Q: What does r²SCAN and r²SCAN+rVV10 give for ZnIn2Te4 [P-42m]?
A: The n<sub>o</sub> is 2.961 and the refractive index for light polarized along the c axis is 2.980.

Task: estimate the r²SCAN and r²SCAN+rVV10 result for Ba<sub>2</sub>MgSb<sub>2</sub> [Cmc2<sub>1</sub>].
Answer: refractive index n<sub>a</sub> (E ∥ a) 2.993, n (E ∥ b) 2.879 and refractive index for light polarized along the c axis 2.955

Task: estimate the r2SCAN meta-GGA result for ordered Mg<sub>0.25</sub>Hg<sub>0.25</sub>Zn<sub>0.5</sub>Se [I-42m].
Answer: n<sub>o</sub> 2.544 and refractive index for light polarized along the c axis 2.558

Task: estimate the r2SCAN meta-GGA result for ZnInGaSeS<sub>3</sub> [P1].
Answer: n for E ∥ (θ = 85° from z, φ = −142° from x) 2.379, n for E ∥ (θ = 43° from z, φ = 123° from x) 2.396 and n for E ∥ (θ = 48° from z, φ = −48° from x) 2.406

Task: estimate the r2SCAN meta-GGA result for wurtzite AlN [P63mc].
Answer: n<sub>o</sub> 2.034 and refractive index for light polarized along the c axis 2.081
Experiment gives it a refractive index of 2.2 (at 400 nm, in the basal plane, 300 K) and a refractive index of 2.2 (at 589 nm, along c).

Q: What does r2SCAN meta-GGA give for Ga<sub>7</sub>BN<sub>8</sub> [Cm]?
A: The n for E ∥ (θ = 5° from z, φ = 180° from x) is 2.322, the n (E ∥ b) is 2.327 and the n for E ∥ (θ = 85° from z, φ = 0° from x) is 2.348.

Task: estimate the r2SCAN meta-GGA result for MgZn<sub>2</sub>WN<sub>4</sub> [I-42m].
Answer: n<sub>o</sub> 2.367 and refractive index for light polarized along the c axis 2.527

Q: What does r2SCAN meta-GGA give for BaGaON [Pca2<sub>1</sub>]?
A: The refractive index n<sub>a</sub> (E ∥ a) is 2.129, the n (E ∥ b) is 2.197 and the refractive index for light polarized along the c axis is 2.164.

Task: estimate the r2SCAN meta-GGA result for CaGeSe<sub>2</sub> [Pm].
Answer: n for E ∥ (θ = 6° from z, φ = 180° from x) 2.972, n for E ∥ (θ = 84° from z, φ = 0° from x) 3.211 and n (E ∥ b) 3.629

Task: estimate the r2SCAN meta-GGA result for monoclinic NaYP2O7 [P21, No. 4].
Answer: n for E ∥ (θ = 28° from z, φ = 0° from x) 1.578, n (E ∥ b) 1.581 and n for E ∥ (θ = 62° from z, φ = 180° from x) 1.598

Q: What does r²SCAN and r²SCAN+rVV10 give for MgZnTeSe [R3m]?
A: The n<sub>o</sub> is 2.441 and the refractive index for light polarized along the c axis is 2.356.

Task: estimate the r2SCAN meta-GGA result for MgRh<sub>2</sub>SnO<sub>6</sub> [R3].
Answer: n<sub>o</sub> 2.754 and refractive index for light polarized along the c axis 2.843

Task: estimate the r2SCAN meta-GGA result for In2Se3 [Cc].
Answer: n (E ∥ b) 2.625, n for E ∥ (θ = 73° from z, φ = 0° from x) 2.626 and n for E ∥ (θ = 17° from z, φ = 180° from x) 2.691

Task: estimate the r2SCAN meta-GGA result for Ba<sub>5</sub>HfN<sub>4</sub>F<sub>2</sub> [Amm2].
Answer: refractive index n<sub>a</sub> (E ∥ a) 2.309, n (E ∥ b) 2.378 and refractive index for light polarized along the c axis 2.281

Q: What does r2SCAN meta-GGA give for CaAl4O7 [Pmn21]?
A: The refractive index n<sub>a</sub> (E ∥ a) is 1.616, the n (E ∥ b) is 1.630 and the refractive index for light polarized along the c axis is 1.609.
Measurements on CaAl4O7 (C2/c) find a refractive index of 1.64 (single crystal, approximate, 0.4% Nd).

Task: estimate the r2SCAN meta-GGA result for Sr4LaO(BO3)3 [Cm].
Answer: n for E ∥ (θ = 29° from z, φ = 180° from x) 1.714, n (E ∥ b) 1.736 and n for E ∥ (θ = 61° from z, φ = 0° from x) 1.743

Task: estimate the r2SCAN meta-GGA result for BaBAsO<sub>5</sub> [P3<sub>1</sub>21].
Answer: n<sub>o</sub> 1.705 and refractive index for light polarized along the c axis 1.736

Q: What does r2SCAN meta-GGA give for Sn<sub>4</sub>OF<sub>6</sub> [P2<sub>1</sub>2<sub>1</sub>2<sub>1</sub>]?
A: The refractive index n<sub>a</sub> (E ∥ a) is 1.845, the n (E ∥ b) is 1.847 and the refractive index for light polarized along the c axis is 1.857.

Q: What does r2SCAN meta-GGA give for Na3B3O4(OH)4 [Cc]?
A: The n for E ∥ (θ = 21° from z, φ = 180° from x) is 1.493, the n (E ∥ b) is 1.529 and the n for E ∥ (θ = 69° from z, φ = 0° from x) is 1.530.

Task: estimate the r2SCAN meta-GGA result for SnSbBS<sub>4</sub> [P2<sub>1</sub>].
Answer: refractive index for light polarized along the c axis 2.453, n for E ∥ (θ = 73° from z, φ = 0° from x) 2.539 and n (E ∥ b) 3.016

Q: What does r2SCAN meta-GGA give for ordered CdSn<sub>0.5</sub>Ge<sub>0.5</sub>P<sub>2</sub> [I-4]?
A: The n<sub>o</sub> is 3.273 and the refractive index for light polarized along the c axis is 3.312.

Task: estimate the r2SCAN meta-GGA result for GeO [Pmn2<sub>1</sub>].
Answer: refractive index n<sub>a</sub> (E ∥ a) 2.581, n (E ∥ b) 2.320 and refractive index for light polarized along the c axis 2.560
As measured, GeO (amorphous) has a refractive index of 1.78.

Task: estimate the r2SCAN meta-GGA result for chalcopyrite CdSnP<sub>2</sub>.
Answer: n<sub>o</sub> 3.243 and refractive index for light polarized along the c axis 3.288
Experiment gives it a refractive index of 3.1 (chalcopyrite, at 1600 nm, in the basal plane) and a refractive index of 3.1 (chalcopyrite, at 1600 nm).

Q: What does r2SCAN meta-GGA give for ordered In<sub>0.5</sub>Al<sub>0.5</sub>P [I-42d]?
A: The n<sub>o</sub> is 2.913 and the refractive index for light polarized along the c axis is 2.866.
As measured, In0.5Al0.5P (alloy, F-43m) has a refractive index of 2.9251 (film, at 1735.21 nm, spectroscopic ellipsometry at 1.735 µm).